Task: estimate the HSE12 result for iridium tin selenide (IrSnSe) (space group P21/c).
Answer: theoretical Eg^dir 1.615 eV

Q: What does WC give for BaMgAsF (space group P4/nmm) (remark: doubtful: it includes the strain energy of another functional's geometry)?
A: The ΔEf is -2.09 eV per atom.

Q: What does rVV10 give for TaTe2H (space group R3m)?
A: The ΔEf is -0.32 eV per atom.

Task: estimate the DFT-HSE06 result for Si3C (space group P63mc).
Answer: ΔEf 0.31 eV per atom

Task: estimate the r²SCAN+SOC result for francium cadmium chloride (FrCdCl3) (space group P63/mmc).
Answer: ΔEf -1.77 eV per atom

Task: estimate the DFT-HSE06 result for the Nb-Cu-Ag compound NbCu2Ag (space group P4/mmm).
Answer: density of electronic states g(E) within roughly 0.2 eV on either side of the Fermi level 0.541 states/eV per atom and mean Fermi velocity ⟨vF⟩ 4.866 10⁵ m/s

Q: What does MACE-MPA-0 (machine-learned potential) give for the La-Ir-In compound La4IrIn3 (space group Pmm2) (remark: doubtful: it relaxed to a cell whose proportions differ from the given one's by over 8%)?
A: The lowest zone-centre optic mode frequency (negative when imaginary) is 12.68 cm-1.

Task: estimate the DFT (LDA) result for wurtzite AlAs (1 GPa).
Answer: V/N 22.1 Å³ per atom
In the lab, AlAs (F-43m) at ambient pressure shows a volume of 22.67 Å³/atom (diffraction).

Q: What does MS1 give for ordered YSi0.75Ge0.25 (space group Cm)?
A: The density of electronic states g(E) within roughly 0.2 eV on either side of the Fermi level is 0.471 states/eV per atom.

Task: estimate the DFT-PBEsol result for KRbAuBr3F (space group Pm).
Answer: lowest zone-centre optic mode frequency (negative when imaginary) 46.71 cm-1

Q: What does DFT-r2SCAN give for lanthanum cobalt germanide (LaCo2Ge2) (space group I4/mmm)?
A: The phonon-limited in-plane resistivity ρab at 300 K is 30.61 μΩ cm, the e-ph resistivity at 300 K (I ∥ c) is 11.79 μΩ cm, the EPC constant λ is 0.232 and the 300 K electron mean free path is 8.053 nm.

Q: What does PET-OMat-S (machine-learned potential) give for V4GaGeC2 (space group P-6m2)?
A: The elastic constant C44 is 143.9 GPa, the Poisson's ratio (Voigt–Reuss–Hill average) is 0.221, the polycrystalline longitudinal sound velocity is 7.111 km/s, the speed of sound (shear waves, polycrystal) is 4.254 km/s and the Debye temperature (elastic) is 613.0 K.

Task: estimate the PET-MAD-S 1.6 (machine-learned potential) result for the Ti-W-Ru compound Ti3WRu4 (space group Pmmm) (remark: without LO-TO splitting).
Answer: highest phonon wavenumber at q = 0 (without LO–TO splitting) 266 cm-1

Task: estimate the DFT-r2SCAN result for Ag2TlBiCl6 (space group R3) (+3% biaxial strain in the (0001) plane).
Answer: theoretical Eg^dir 3.176 eV

Task: estimate the TM result for Ti3S2O4 (space group C2/m).
Answer: orientationally averaged effective hole mass (harmonic average) 0.580 m₀

Q: What does DFT-r2SCAN give for ordered Ba0.5Sr1.5MgAs2 (space group Cm) (uniaxial strain ∥ [001]: -0.75%)?
A: The lowest zone-centre optic mode frequency (negative when imaginary) is 69.49 cm-1, the average high-frequency dielectric constant is 7.613 and the directionally averaged long-wavelength refractive index is 2.759.

Task: estimate the LDA (VWN) result for ordered Ba0.5Ca0.5AuAg (space group P-3m1) (2 GPa).
Answer: theoretical energy band gap 0.00 eV

Q: What does DFT-r2SCAN give for CsRbHgGeSe4 (space group I222)?
A: The ε(0) is 10.0.

Task: estimate the DFT-r2SCAN result for ZrIrCu (space group Cmcm) (at 15 GPa) (remark: without LO-TO splitting).
Answer: highest phonon wavenumber at q = 0 (without LO–TO splitting) 263 cm-1

Q: What does SCAN+rVV10 give for MoRh (space group P21/m)?
A: The density of electronic states g(E) within roughly 0.2 eV on either side of the Fermi level is 0.739 states/eV per atom and the mean Fermi velocity ⟨vF⟩ is 5.276 10⁵ m/s.

Task: estimate the DFT (LDA) result for Ta2CN (space group Amm2) (remark: doubtful: it includes the strain energy of another functional's geometry).
Answer: ΔEf -1.05 eV per atom

Q: What does MS-B86bl give for lithium tantalum nitride (LiTaN2) (space group I-42d)?
A: The V/N is 13.4 Å³ per atom.

Q: What does rigid-ion Morse (force field) give for strontium magnesium cobalt oxide (Sr3MgCo2O6) (space group C2) (remark: not the ground state)?
A: The incompressibility is 78 GPa.

Q: What does DFT-PBEsol give for NaLi2AgHfS4 (space group P-42m)?
A: The ΔEf is -1.16 eV per atom.

Task: estimate the EAM (force field) result for the Ni-Co compound NiCo5 (space group P2/m).
Answer: lowest zone-centre optic mode frequency (negative when imaginary) 112.2 cm-1

Task: estimate the HSE12 result for the Hf-Nb compound HfNb4 (space group R-3m).
Answer: elastic constant C33 196.5 GPa, elastic constant C44 41.93 GPa, Poisson's ratio (Voigt–Reuss–Hill average) 0.395, polycrystalline longitudinal sound velocity 4.607 km/s, speed of sound (shear waves, polycrystal) 1.923 km/s and Debye temperature (elastic) 243.9 K

Task: estimate the DFT (LDA) result for the Zr-Ni-Al compound ZrNi2Al (space group P63/mmc).
Answer: ΔEf -0.67 eV per atom

Task: estimate the DFT-PBEsol result for yttrium scandium indium nitride (YSc2InN4) (space group P4/mmm) ((001) biaxial strain, ε = +1%).
Answer: lowest zone-centre optic mode frequency (negative when imaginary) -80.07 cm-1

Task: estimate the AM05 result for AgPbSeI (space group R3m) (using the NaPbSeI cell parameters).
Answer: theoretical energy band gap 1.27 eV

Q: What does PET-MAD-S 1.6 (machine-learned potential) give for Mg2Zn4Se4STe (space group P1)?
A: The ΔEf is -1.03 eV per atom.

Task: estimate the DFT-r2SCAN result for Ga3SbN3As (space group P3m1).
Answer: ρ 6.277 g/cm³, mean NN distance 2.031 Å, lattice parameter a 3.173 Å, unit-cell edge length c 13.59 Å and average first-shell bond length around the Sb site 2.169 Å

Task: estimate the PET-OMat-S (machine-learned potential) result for CuAg3 (space group P-6m2).
Answer: V/N 16.4 Å³ per atom